* orthorhombic TiPtSi [Pnma, No. 62]: PET-OMAD-S (machine-learned potential) (remark: without LO-TO splitting) ω_max(Γ) 436 cm^-1
* fluorite-type SrCl2 [Fm-3m, No. 225], +3% (001) biaxial strain: PET-OMat-S (machine-learned potential) (remark: without LO-TO splitting) ω_max(Γ) 175 cm^-1
* Nowotny–Juza LiZnP, P = 12 GPa: PBEsol (remark: without LO-TO splitting) ω_max(Γ) 457 cm^-1 [experiment: LiZnP (F-43m) at ambient pressure: highest zone-centre phonon = 363 cm⁻¹ (Raman scattering)]
* layered LiCoO2, -1.5% (0001) biaxial strain: PET-OMAD-S (machine-learned potential) (remark: without LO-TO splitting) ω_max(Γ) 600 cm^-1 [experiment: unstrained LiCoO2 (rhombohedral layered, R-3m): highest zone-centre phonon = 595 cm⁻¹ (Raman spectroscopy)]
* sphalerite ZnSe: PBE (remark: without LO-TO splitting) ω_max(Γ) 194 cm^-1 [experiment: highest zone-centre phonon = 207 cm⁻¹ (zincblende, Raman scattering)]
* B4 ZnO, uniaxial [0001] strain of +2.25%: WC (remark: without LO-TO splitting) ω_max(Γ) 550 cm^-1 [experiment: unstrained ZnO (P63mc): highest zone-centre phonon = 551.7 cm⁻¹ (single crystal, 10 K, inelastic neutron scattering)]
* hexagonal La2O2S [P-3m1], at 6 GPa: PBEsol (remark: without LO-TO splitting) ω_max(Γ) 419 cm^-1
* B2 PdCu [Pm-3m, No. 221], uniaxial [110] strain of -1%: MEAM (force field) (remark: without LO-TO splitting) ω_max(Γ) 179 cm^-1
* alpha-GeTe, P = 1.5 GPa: PBEsol (remark: without LO-TO splitting) ω_max(Γ) 112 cm^-1 [experiment: GeTe (R3m) at ambient pressure: highest zone-centre phonon = 123 cm⁻¹ (Raman)]
* cubic ZrPtGe [F-43m, No. 216]: MACE-MPA-0 (machine-learned potential) (remark: without LO-TO splitting) ω_max(Γ) 205 cm^-1
* hcp Y [P63/mmc], +1.5% biaxial strain in the (0001) plane, other dimensions held: AM05 (remark: without LO-TO splitting) ω_max(Γ) 156 cm^-1
* cubic LiAg2Al [Fm-3m, No. 225]: PBEsol (remark: without LO-TO splitting) ω_max(Γ) 370 cm^-1
* alpha-Ta2C [P-3m1, No. 164], P = 9 GPa: rev-vdW-DF2 (remark: without LO-TO splitting) ω_max(Γ) 679 cm^-1
* hcp Mg, +4.5% (10-10) biaxial strain: PBEsol (remark: doubtful; without LO-TO splitting) ω_max(Γ) 214 cm^-1 [experiment: unstrained Mg (hcp, P63/mmc): highest zone-centre phonon = 7.23 THz (290 K, Γ3+ mode, from force-constant fit to measured phonon data)]
* AlB2-type LuB2 [P6/mmm, No. 191]: PET-MAD-S 1.6 (machine-learned potential) (remark: without LO-TO splitting) ω_max(Γ) 631 cm^-1
* AgAuSn [I4/mmm]: PET-OMAD-S (machine-learned potential) (remark: without LO-TO splitting) ω_max(Γ) 148 cm^-1